DFT results

r2SCAN+rVV10 gives Al3 K1 Li1 Pt3 Zn2 (space group P4/nmm, #129) a V/N of 18 Å³/atom.
Experiment gives Cl4 Cu1 Ga1 (P-42c) a volume of 24.90 Å³/atom (288 K, diffraction). r2SCAN+rVV10 gives Cl4 Cu1 Ga1 (space group P-42c, #112) a V/N of 24 Å³/atom.
Experiment gives Mn3Si (Fm-3m) a volume of 11.67 Å³/atom (diffraction). r2SCANh predicts that Mn3Si (trimanganese silicide) (space group I4/mmm, #139) has a V/N of 14 Å³/atom.
r2SCAN gives Ca1 Ce1 N3 Ti1 (space group C2/c, #15) a V/N of 15 Å³/atom.
r2SCAN gives Al5 Hf1 Mn2 (space group I4/mmm, #139) a V/N of 15 Å³/atom.
HSE06+D3 predicts that C12 Ge1 Si11 (space group R3m, #160) has a V/N of 10 Å³/atom.
r2SCAN predicts that La2 O11 Si2 Ti2 (space group C2/m, #12) has a V/N of 13 Å³/atom.
r2SCAN+D4 predicts that Ge2 Sb4 Te3 (space group P-3m1, #164) has a V/N of 29 Å³/atom.
HSE06 gives NaBa2Nb5O15 (space group P4bm) a V/N of 14 Å³/atom.
r2SCAN+rVV10 gives K4Ti9Sb6Te6 (space group Pm) a V/N of 27 Å³/atom.
r2SCAN gives Ca3 Cd1 O5 Sr1 (space group Cm, #8) a V/N of 14 Å³/atom.
Experiment gives NaBeAs (P63/mmc) a volume of 18.85 Å³/atom (diffraction). r2SCAN+rVV10 gives NaBeAs (space group P63/mmc) a V/N of 18 Å³/atom.
HSE06 gives O6 Ra3 Te1 (space group P-1, #2) a V/N of 18 Å³/atom.
r2SCAN+D4 predicts that Ge1 Pa3 Se2 (space group Immm, #71) has a V/N of 24 Å³/atom.
r2SCAN gives Ca3 O16 Sc8 Th1 (space group Pm, #6) a V/N of 12 Å³/atom.
r2SCAN+rVV10 gives CaLaSi2Te6 (space group R3) a V/N of 34 Å³/atom.
r2SCAN gives Dy3 Ga3 O12 Sc2 (space group I4_1/acd, #142) a V/N of 12 Å³/atom.
r2SCAN gives Bi1 N12 Ni11 Zr36 (space group Pmm2, #25) a V/N of 16 Å³/atom.
r2SCAN gives Se2 Sr1 Zn1 (space group Pnma, #62) a V/N of 26 Å³/atom.
HSE06 predicts that Ag1 Rh1 S2 (space group R-3m, #166) has a V/N of 19 Å³/atom.
r2SCAN+rVV10 predicts that Pt1 Sb1 Te1 (space group P2_13, #198) has a V/N of 24 Å³/atom.
r2SCAN gives C14 Cu1 Hf7 Ta14 (space group R-3, #148) (without spin polarization) a V/N of 13 Å³/atom.
r2SCAN+rVV10 predicts that BaSrBe4N4 (space group P4/nbm) has a V/N of 13 Å³/atom.
r2SCAN predicts that Cs2Sc6Ge6N3 (space group P-3) (no spin) has a V/N of 22 Å³/atom.
r2SCAN predicts that Na3Ga3Te2O12 (space group R-3c) has a V/N of 14 Å³/atom.
r2SCAN+rVV10 gives Mg6NbSb2N9 (space group C2/m) a V/N of 11 Å³/atom.
r2SCAN+rVV10 gives ordered In0.5Ga0.5S (space group I4/mcm, #140) a V/N of 22 Å³/atom.
r2SCAN predicts that Au1 O4 V1 (space group C2/c, #15) has a V/N of 12 Å³/atom.
r2SCAN gives TaRe2 (space group I4/mmm) a V/N of 16 Å³/atom.
r2SCAN gives Ga1 K3 N4 W1 (space group Pnna, #52) a V/N of 19 Å³/atom.
r2SCAN+rVV10 gives ZrOSe (space group P4/nmm) a V/N of 15 Å³/atom.
r2SCAN gives Ba1 Bi1 Li1 Se1 Sr1 (space group P4/nmm, #129) a V/N of 32 Å³/atom.